ordered Ge$_{0.375}$Si$_{0.625}$ (R3m), -1.6% [0001] uniaxial strain
functional: Tersoff (force field)
average volume per atom: 20.7 A^3/atom

BeZn2S3 (Imm2), at 9 GPa
functional: LDA
average volume per atom: 15.5 A^3/atom

Nd$_{3}$SiN (Pm-3m)
functional: HSE06
remark: doubtful: the cell isn't fully relaxed
average volume per atom: 24.8 A^3/atom

MgAgCu$_{2}$ (I4/mmm)
functional: TPSS
average volume per atom: 14.5 A^3/atom

TeSe$_{2}$ (C2)
functional: rVV10
remark: doubtful: it relaxed to a cell whose proportions differ from the given one's by over 8%
average volume per atom: 29.4 A^3/atom

TiNbSi (P4/nmm)
functional: HISS
average volume per atom: 16.2 A^3/atom

SrCu$_{4}$As$_{2}$ (R-3m)
functional: HSE06
average volume per atom: 17.2 A^3/atom
observed: volume 17.08 Å³/atom (diffraction)

PoCl (C2/m), +1.5% biaxial strain in the (001) plane
functional: r2SCAN+rVV10
average volume per atom: 31.2 A^3/atom

HfCr5Ga2 (P-4m2)
functional: SOGGA
average volume per atom: 12.8 A^3/atom

Cs$_{3}$Au$_{2}$I (Immm)
functional: LDA
average volume per atom: 45.0 A^3/atom

GeSi3C3Sn (Cm)
functional: PET-OMat-S (machine-learned potential)
average volume per atom: 14.1 A^3/atom

NbRhCu4 (F-43m), at 9 GPa
functional: HSE12
average volume per atom: 12.2 A^3/atom